Computed values

Crystal & Space group & System & Functional & Remark & Result & measured \\
\hline
NbSnS4 & P2/m & - & optB88-vdW & - & volume 22.4 Å³/atom & - \\
PtS & P4$_2$/m & [100]–[001] shear strain: +1.5% & GFN1-xTB (tight binding) & doubtful & hole mass (harmonic mean over directions) 0.746 m_e & - \\
NbV2Si & Ama2 & - & DFT-r2SCAN & - & density of states within about 0.2 eV of the Fermi level 1.207 states/eV per atom; shear modulus (Hill average) 71.26 GPa; Young's modulus (Hill average) 190.7 GPa; Poisson's ratio (Hill average) 0.338; longitudinal speed of sound in a polycrystal 6.661 km/s; transverse speed of sound in a polycrystal 3.296 km/s & - \\
CaIrSn$_2$ & Cmcm & - & SCAN & - & density of states within about 0.2 eV of the Fermi level 0.351 states/eV per atom & - \\
Br$_6$GePb$_2$ & R$\bar{3}$m & - & DD-RSH-CAM & - & computed band gap 3.47 eV & - \\
Al$_4$NiRhTi$_2$ & Imm2 & - & DFT-r2SCAN & - & formation energy -0.57 eV/atom & - \\
BeMgP$_4$PbSn & Ama2 & - & DFT-r2SCAN & - & energy relative to the I-4 order 28.82 meV/atom & - \\
InNi$_2$Pt & I$\bar{4}$m2 & - & MACE-MPA-0 (machine-learned potential) & - & lowest optical phonon at the zone centre (negative if imaginary) 114.7 cm⁻¹ & - \\
BIn$_4$NP$_4$ & R3m & uniaxial strain ε = -2.4% along [0001] & DFT-HSE06 & - & computed band gap 0.34 eV & - \\
CoCsCuS$_2$ & I$\bar{4}$m2 & uniaxial strain ε = +3% along [001] & optB86b-vdW & - & density of states within about 0.2 eV of the Fermi level 0.834 states/eV per atom; spin polarisation near the Fermi level -50.84 %; largest spin moment on one atom 1.876 μB & - \\
FeMn$_2$Ni$_2$Pt & P4mm & - & MACE-MPA-0 (machine-learned potential) & - & bulk modulus 158 GPa & - \\
Pb4SSeTe2 & I4/mmm & - & GFN1-xTB (tight binding) & - & energy relative to the P4/mmm order -26.04 meV/atom & - \\
ReTi$_2$S$_2$Se$_4$ & No. 156 & - & SevenNet-l3i5 (machine-learned potential) & doubtful: it includes the strain energy of another functional's geometry & formation energy -0.77 eV/atom & - \\
ordered Mg$_{0.25}$Cd$_{0.75}$O & Cmmm & ordered Immm structure & RPA@r2SCAN & - & energy relative to the Cmmm order -0.089 meV/atom & - \\
calcium ferrite-type Al$_2$CaO$_4$ & Pnma & - & DFT-HSE06 & - & computed smallest direct gap 6.756 eV; hole mass (harmonic mean over directions) 1.268 m_e & - \\
GdO$_2$ & P4$_2$/mnm & - & DFT-PBEsol & - & volume 15.2 Å³/atom & - \\
La$_5$S$_8$Zn & I$\bar{4}$ & - & DFT-PBEsol & - & volume 22.6 Å³/atom & - \\
C$_4$H$_6$N$_4$O$_3$S$_2$ & P$\bar{1}$ & biaxial ε$_∥$ = -1%, (100) plane & r2SCAN+D4 & - & volume 10.5 Å³/atom & unstrained C4H6N4O3S2 (P-1): volume 10.81 Å³/atom (100 K, diffraction) \\
Co3Zn2B2 & Cmmm & - & HISS & doubtful: the cell isn't fully relaxed & density of states within about 0.2 eV of the Fermi level 0.141 states/eV per atom; spin polarisation near the Fermi level 27.34 %; largest spin moment on one atom 1.878 μB & - \\
Al$_6$Cu & I4/mmm & - & DFT-PBEsol & - & density of states within about 0.2 eV of the Fermi level 0.359 states/eV per atom & - \\
RbKMgSnTe4 & P422 & - & MACE-MPA-0 (machine-learned potential) & - & volume 38.1 Å³/atom & - \\
C$_8$H$_7$ClO$_2$Ru & P$\bar{1}$ & - & GW (G0W0@r2SCAN) & - & computed smallest direct gap 5.154 eV & - \\
Cd5SnS5Se & Cm & - & PET-OMat-S+D3(BJ) (machine-learned potential) & - & shear modulus (Hill average) 12.45 GPa; Young's modulus (Hill average) 33.96 GPa; Poisson's ratio (Hill average) 0.364; longitudinal speed of sound in a polycrystal 3.440 km/s; transverse speed of sound in a polycrystal 1.591 km/s; elastic Debye temperature 180.4 K & - \\
Au4Mg3 & Immm & - & SevenNet-l3i5 (machine-learned potential) & - & volume 18.1 Å³/atom & - \\